DFT results

tetragonal Na2GeMoN4 (I-4), uniaxial [001] strain of +1.6% by r2SCAN (remark: without LO-TO splitting) → top optical phonon 973 cm-1
monoclinic ordered AgGaSe0.5Te1.5 (C2) by r2SCAN → mean electron mass 0.08 m_e
tetragonal Sr3Sc2O5S (P4/mmm), (001) in-plane biaxial strain of +2.25%, no out-of-plane cell relaxation by M08-HX → calculated smallest direct gap 6.590 eV
monoclinic AgMnAlTe3 (Cm) by PBEsol (remark: not the ground state; doubtful: the gap is so narrow that the bands may be inverted) → hole mass (harmonic mean over directions) 0.172 m_e
tetragonal Ti3Zn2Ga (P4/mmm), (001)-plane biaxial strain: +1.5% by PBEsol → density of states within about 0.2 eV of the Fermi level 0.954 states/eV per atom, energy relative to the unstrained cell 2.842 meV/atom, mean in-plane stress, positive in tension 1.712 GPa
cubic ordered Hf0.5Zr0.5Mn2 (F-43m), uniaxial [110] strain of +0.5% by PBEsol+DMFT → calculated band gap 0.0 eV
tetragonal zinc orthosilicate (Zn2SiO4) (I-42m) by vdW-DF → bulk modulus 95 GPa
hexagonal PtRh5 (P-62m) by PET-OMat-S (machine-learned potential) (remark: without LO-TO splitting) → top optical phonon 231 cm-1
PbSnSSe (R3m) by HSE06 → calculated band gap 0.4 eV
ZrNbGaC (P-6m2) by PET-MAD-S 1.6 (machine-learned potential) (remark: without LO-TO splitting) → top optical phonon 601 cm-1
Sc3CoAl3SiGe (P-6) by HSE06 → energy of formation -0.8 eV/atom
tetragonal ZrPtAg (I4mm) by LDA → density of states within about 0.2 eV of the Fermi level 0.409 states/eV per atom, mean Fermi velocity 5.035 10⁵ m/s
InAl3PAs3 (Pmm2), at 2 GPa by GW (G0W0 from PBEsol) → calculated band gap 1.7 eV
monoclinic ordered SrAg2GaSn0.5Si0.5 (C2) by MACE-MPA-0 (machine-learned potential) → bulk modulus 49 GPa
tetragonal ordered AlP0.25Sb0.75 (I-42m), in the unit cell of Al4AsSb3 by MACE-MPA-0 (machine-learned potential) → lowest optical phonon at the zone centre (negative if imaginary) 77.13 cm⁻¹
tetragonal ordered NaCl0.5Br0.5 (P-4m2) by HSE06 → highest zone-centre vibration of the computed cell 196.8 cm⁻¹
δ′-NbN (P63/mmc), -1.6% uniaxial strain along [0001] by HSE06 → lowest optical phonon at the zone centre (negative if imaginary) 182.7 cm⁻¹
rhombohedral Cr3N2 (R-3m) by PBEsol → lowest optical phonon at the zone centre (negative if imaginary) 176.6 cm⁻¹
rhombohedral Ba3Lu4O9 (R32), (0001)-plane biaxial strain: -2% by r2SCAN → mean electronic relative permittivity 4.067, long-wavelength refractive index (mean over directions) 2.017, birefringence (extraordinary less ordinary index) 0.061
Mn2P (I4/mcm), +2.4% shear strain between [001] and [110] by HSE06 → calculated band gap 0.0 eV; vs experimental value: unstrained Mn2P (P-62m): band gap 0 eV (a metal, no gap)
triclinic Cd2PbSiPAs3 (P1) by PBEsol → calculated band gap 0.0 eV
perovskite Ti3AlC by PBEsol → volume 14 Å³/atom
Ga (R-3m) by r2SCAN → lattice constant a 7.000 Å, density 5.343 g/cm³, mean distance to the nearest neighbour 2.519 Å, shortest distance from Ga to its first shell of neighbours 2.410 Å, longest distance from Ga to its first shell of neighbours 2.689 Å; vs experimental value: Ga (orthorhombic, A11, Cmce): density 5.907 g/cm³
rhombohedral GeSc2STe3 (R3m) by rev-vdW-DF2 → calculated band gap 0.0 eV